DFT results

Ti4N2PSb in P-6m2, O substituting for P, 1 in 4 by DFT-LDA → DOS near E_F (about ±0.4 eV) 0.573 states/eV per atom
rhombohedral Ta5V2C7 in R-3m, rhombohedral, N dopant on a C site (N_C) (site 3 of 4), 4.76% N substitution by HSE → DOS near E_F (about ±0.4 eV) 0.288 states/eV per atom
rhombohedral Pd4GeSe8 in R-3m, rhombohedral by GGA-PBEsol → DOS near E_F (about ±0.4 eV) 0.443 states/eV per atom
tetragonal Nb5Te4 in I4/m, tetragonal, I dopant on a Te site (I_Te), site fraction 1/12 by HSE12 (remark: doubtful: the average over energy may be far from the value at the Fermi level itself, and can even change the other way) → DOS near E_F (about ±0.4 eV) 0.215 states/eV per atom
triclinic AuSe6Br2 in P-1, triclinic, Te dopant on a Br site (Te_Br), site fraction 1/6 by rVV10 (remark: doubtful: the average over energy may be far from the value at the Fermi level itself, and can even change the other way) → DOS near E_F (about ±0.4 eV) 0.333 states/eV per atom
A15 triniobium tin in Pm-3n, cubic, Pd dopant on a Nb site (Pd_Nb), site fraction 1/24 by HISS → DOS near E_F (about ±0.4 eV) 0.680 states/eV per atom
trigonal La3CuAl3Si2 in P31m, trigonal by r²SCAN → DOS near E_F (about ±0.4 eV) 0.439 states/eV per atom
tetragonal dicobalt boride in I4/mcm, tetragonal by GGA-PBEsol → DOS near E_F (about ±0.4 eV) 1.055 states/eV per atom, electron spin polarization in an energy window around E_F -47.81 %, highest spin magnetic moment among all atomic sites 0.970 μ_B [experiment: ordered moment = 0.81 μB (single crystal, for Co, magnetometry)]
tetragonal ZrNbCu2Si4 in P4mm, tetragonal by HISS → DOS near E_F (about ±0.4 eV) 0.150 states/eV per atom
D019 WIr3 in P63/mmc, Zn substituting for Ir, 1 in 18 by r2SCAN+D3(BJ)-ATM → DOS near E_F (about ±0.4 eV) 0.544 states/eV per atom
TiNbWAl5 in P4/mmm, Fe substituting for W, 1 in 4 by HISS → DOS near E_F (about ±0.4 eV) 0.270 states/eV per atom, electron spin polarization in an energy window around E_F 1.98 %, net spin magnetic moment per cell 4.941 μ_B, highest spin magnetic moment among all atomic sites 3.391 μ_B
triclinic Hf4Co2SnSb in P-1, triclinic by GGA-PBEsol → DOS near E_F (about ±0.4 eV) 0.759 states/eV per atom, E_mix (ref. Hf2CoSn and Hf2CoSb, both P21/m) 2.252 meV per atom
tetragonal Sc2ZrZn in P4/mmm, tetragonal, neutral antisite Sc on the Zr sublattice (Sc_Zr), simulation box of 32 atoms by DFT-LDA → DOS near E_F (about ±0.4 eV) 1.110 states/eV per atom
monoclinic La4GaSb in C2/c, monoclinic, neutral antisite La on the Sb sublattice (La_Sb), simulation box of 24 atoms by HSEsol → DOS near E_F (about ±0.4 eV) 0.867 states/eV per atom
IrCoPbO6 in P312, neutral Cu interstitial, 27-atom cell by vdW-DF2 (remark: doubtful: the cells may be in different spin or electronic states, so their differences needn't come from the stated change) → DOS near E_F (about ±0.4 eV) 0.600 states/eV per atom
trigonal Ta2Sn3S2Se8 in P3m1, trigonal, Br dopant on a S site (Br_S) (next to 3 Ta), site fraction 1/6 by HSE03 → DOS near E_F (about ±0.4 eV) 0.260 states/eV per atom
Hf4SiC2 in P21/m by r²SCAN → DOS near E_F (about ±0.4 eV) 0.366 states/eV per atom
ZrAgZn2 in P4/mmm by HSE → DOS near E_F (about ±0.4 eV) 0.456 states/eV per atom
Nb2AuC in R-3m, neutral Nb vacancy, 28-atom cell by r²SCAN → DOS near E_F (about ±0.4 eV) 0.469 states/eV per atom
Hf3Ta4C7 in C2/m, neutral C vacancy (site 1 of 4), 42-atom cell by r2SCAN+SOC → DOS near E_F (about ±0.4 eV) 0.221 states/eV per atom
cubic BaW4O12 in Im-3m, cubic, Ti dopant on a W site (Ti_W), site fraction 1/8 by r²SCAN → DOS near E_F (about ±0.4 eV) 0.120 states/eV per atom
tetragonal Ba3Mg4La in P4/mmm, tetragonal, Zr dopant on a La site (Zr_La), site fraction 1/4 by BLYP → DOS near E_F (about ±0.4 eV) 0.958 states/eV per atom
Sc4Zn3Al in R-3m, neutral Sc-on-Zn antisite (site 1 of 2), 32-atom cell by r2SCAN+D3(BJ) → DOS near E_F (about ±0.4 eV) 0.819 states/eV per atom
monoclinic ZrTi3Pt4Si4 in Pm, monoclinic by HSE → DOS near E_F (about ±0.4 eV) 0.203 states/eV per atom